crystal; space group; system; experiment; method; remark; result
Heusler Co2FeSi; -; uniaxial strain ε = +1.5% along [111]; -; PET-OMat-S (machine-learned potential); -; "strain energy 2.120 meV per atom; uniaxial normal stress (compression negative) 4.030 GPa"
K2HfTaO6; I4/mmm, No. 139; -; -; r²SCAN; -; "length of lattice vector a 5.750 angstrom; lattice parameter c 8.130 angstrom; mass density 6.594 g/cm^3; nearest-neighbor distance averaged over all atoms 2.176 angstrom"
NbW3S7Se; P3m1, No. 156; -1.5% equibiaxial strain in (0001); -; r²SCAN+D3(BJ); -; atomic volume 18.1 Å^3/atom
ordered Mg0.25Cd0.75Se0.25Te0.75; Cm, No. 8; -; -; HSE; -; atomic volume 33.2 Å^3/atom
AgCu4Sn; F-43m, No. 216; -; -; SevenNet-l3i5 (machine-learned potential); -; bulk modulus 115 GPa
C4H8N2O3; P21, No. 4; under an applied pressure of 3 GPa; -; r²SCAN+D3(BJ); doubtful; mh* (harmonic average over directions) 2.081 mₑ
Cu5Ag4; I4/m, No. 87; -; -; WC; doubtful: it includes the strain energy of another functional's geometry; formation energy from the elements 0.15 eV per atom
TiV5W2; I4/mmm, No. 139; -; -; MACE-MPA-0 (machine-learned potential); -; formation energy from the elements -0.02 eV per atom
CaH2; Fm-3m; -; CaH2 (Pnma): volume = 12.25 Å³/atom (150 K, diffraction); LDA; -; atomic volume 12.4 Å^3/atom
C26H16Te2; P2/c, No. 13; -; -; HSE06+D3(BJ); -; "calculated smallest valence-to-conduction band gap at the same k-point 2.978 eV; mh* (harmonic average over directions) 2.115 mₑ"
2H beta-GaSe; -; -; GaSe (phase not stated): refractive index = 3 (at 514 nm); LDA; -; "photon energy at which the absorption coefficient reaches 10 μm⁻¹ 2.642 eV; reflectivity at 589 nm 29.21 %; RI at 589 nm 3.347; extinction coefficient k at 589 nm 0.132; RI at 193 nm 2.162; extinction coefficient k at 193 nm 2.295"
Y4In2O; P21/m; +2% biaxial strain in the (001) plane; -; SOGGA11; -; density of electronic states g(E) within roughly 0.4 eV on either side of the Fermi level 0.582 states/eV per atom
MgHg2S3; Cc, No. 9; -; -; SevenNet-0 (machine-learned potential); -; formation energy from the elements -0.54 eV per atom
Rh3Cu2; R-3m, No. 166; -; -; PBEsol+DMFT; -; "maximum dynamically screened moment of a d shell in the paramagnetic state 0.157 Bohr magnetons; maximum instantaneous local moment of a d shell 1.301 Bohr magnetons; m*/m_band 1.206"
CsScS2; P63/mmc, No. 194; under an applied pressure of 1 GPa; -; vdW-DF3-opt2; -; atomic volume 24.7 Å^3/atom
ordered ZnS0.5Se0.5; I41/amd, No. 141; -; -; PET-OMat-S (machine-learned potential); -; formation energy from the elements -0.44 eV per atom
CaCuSb; P63/mmc, No. 194; -; volume = 23.29 Å³/atom (diffraction); GGA-PBEsol; -; atomic volume 22.6 Å^3/atom
B7N4P3; I-4m2; -; -; GFN1-xTB (tight binding); doubtful; mh* (harmonic average over directions) 0.519 mₑ
HfNb11; Immm, No. 71; -; -; r²SCAN; -; calculated bandgap 0.00 eV
C10H24Cu2N4O8; P-1, No. 2; under an applied pressure of 8 GPa; -; rVV10; "not the ground state; doubtful: two programs disagree under rVV10"; "mh* (harmonic average over directions) 2.752 mₑ; highest spin moment of any atom 0.000 Bohr magnetons"
Cs3AlF6; I4/m, No. 87; -; -; M06-SX; -; calculated bandgap 8.87 eV
LiH3N3C3Se3Cl; R3m; at 4 GPa; -; B3LYP; -; calculated smallest valence-to-conduction band gap at the same k-point 2.476 eV
TiSi2O6; C2, No. 5; +3.6% [010] uniaxial strain, lateral dimensions fixed; -; HSE; -; calculated smallest valence-to-conduction band gap at the same k-point 6.084 eV
La3Cu2Ga4; C2/m, No. 12; -; -; r²SCAN+SOC; -; density of electronic states g(E) within roughly 0.2 eV on either side of the Fermi level 0.565 states/eV per atom